With revPBE, we obtain for 2H-silicon ((0001)-plane biaxial strain: -1.5%) a volume of 20.1 Å³/atom. Measurements on unstrained Si (Fd-3m) find a volume of 20.02 Å³/atom (298 K, diffraction).
Calculations on CuCl (copper(I) chloride) (I4₁/amd) (uniaxial strain ε = +1.6% along [100]) with PBEsol yield a lattice constant c of 8.744 Å, a density of 4.042 g/cm³, a mean distance to the nearest neighbour of 2.124 Å, a shortest distance from Cu to its first shell of neighbours of 2.124 Å, a longest distance from Cu to its first shell of neighbours of 2.124 Å and a mean transverse strain of -0.486 %. When unstrained CuCl (γ, zincblende, F-43m) is measured, the density is 4.14 g/cm³.
Calculations on InGaNAs (Pmm2) ((100)-plane biaxial strain: -1%) with SCAN yield a density of states within about 0.2 eV of the Fermi level of 0.185 states/eV per atom and a mean Fermi velocity of 4.332 10⁵ m/s.
Calculations on CaZn₂N₂ (P3̄m1) with PBE (remark: without LO-TO splitting) yield a highest zone-center phonon of 430 cm-1.
Calculations on B2 CoFe (Pm-3m) (+2% uniaxial strain along [111]) with WC yield a density of states within about 0.2 eV of the Fermi level of 0.754 states/eV per atom, a mean Fermi velocity of 3.741 10⁵ m/s, a spin polarisation near the Fermi level of -58.56 % and a largest spin moment on one atom of 2.737 μB. As measured, unstrained Fe0.5Co0.5 (B2, Pm-3m) has an ordered moment of 3 μB (for Fe, ordered alloy, approximate value, polarised neutron diffraction).
With LDA, we obtain for WMoO₆ (Cmcm) ((001)-plane biaxial strain: -3%) a calculated band gap of 0.29 eV.
With rev-vdW-DF2, we obtain for 1T-platinum disulfide (P3̄m1) ((0001)-plane biaxial strain: -2.4%) a lowest optical phonon at the zone centre (negative if imaginary) of 293.8 cm⁻¹.
Calculations on WMo₃S₈ (Cm) (uniaxial strain ε = +1.5% along [001]) with vdW-DF-C09 yield a calculated band gap of 0.76 eV.
Calculations on Ni₂InSb (Immm) (at a pressure of 8 GPa) with PBE yield a calculated band gap of 0.00 eV.
With PBE+U, we obtain for Cs₂FeF₄ (I4/mmm) a lattice constant a of 4.417 Å and a lattice constant c of 14.64 Å.
Calculations on TiNbO₄ (I4̄m2) ((001)-plane biaxial strain: +1.2%) with PBE yield a magnetic moment of 0.10 μB/atom.
Calculations on HfTa2Nb2C5 (R-3m) (-4.5% biaxial strain in the (0001) plane) with PBE yield a lattice constant a of 3.047 Å, a lattice constant c of 40.32 Å, a density of 12.08 g/cm³, a mean distance to the nearest neighbour of 2.204 Å, a shortest distance from Hf to its first shell of neighbours of 2.254 Å and a longest distance from Hf to its first shell of neighbours of 2.254 Å.